Simulation summary

wurtzite GaAs, (10-10)-oriented surface, 10.3 Å thick layer by r2SCAN meta-GGA => electron affinity χ 3.77 eV; vs expt.: GaAs (cubic, F-43m): electron affinity 4.07 eV
InScO3 [#12], (100)-oriented surface, 11.5 Å thick layer by DFT (PBEsol) => electron affinity χ 4.15 eV
Ta2O5 [#59], (010)-oriented surface, 19.5 Å thick layer by DFT (PBE) => electron affinity χ 4.53 eV; vs expt.: Ta2O5 (phase not stated): electron affinity 3.3 eV
hexagonal Li3Sb [#194], (0001)-oriented surface, 12.5 Å thick layer by PBE0@PBE => electron affinity χ 1.82 eV; vs expt.: Li3Sb (hexagonal, P63/mmc): electron affinity 2.9 eV (n-type photocathode)
InP, (110)-oriented surface, 10.5 Å thick layer by HSE06@PBE => electron affinity χ 3.92 eV; vs expt.: electron affinity 4.4 eV ((110) face, derived from the photoelectric threshold)
InGaSe2, Zn substituting for In in a sheet, 1 in 8 by r2SCAN meta-GGA (remark: doubtful) => electron affinity χ 5.29 eV
ordered Ga0.5Al0.5N [#31], (100)-oriented surface, 9.5 Å thick layer by DFT (PBE) => electron affinity χ 3.53 eV
ordered In0.75Ga0.25As0.5Sb0.5 [#8], (010)-oriented surface, 4.4 Å thick layer by DFT (PBEsol) => electron affinity χ 3.74 eV
rhombohedral LiNbO3 [#161], (11-20)-oriented surface, 10.4 Å thick layer by HSE06@PBE => electron affinity χ 2.82 eV; vs expt.: LiNbO3 (R3c): electron affinity 1.5 eV
AlBAs2 [#160], (11-20)-oriented surface, 12.8 Å thick layer by DFT-LDA => electron affinity χ 4.79 eV
KYS2 [#166], (11-20)-oriented surface, 4.1 Å thick layer by DFT (PBEsol) => electron affinity χ 2.37 eV
Sc4Se3Te3, sheet by DFT (PBE) => electron affinity χ 4.80 eV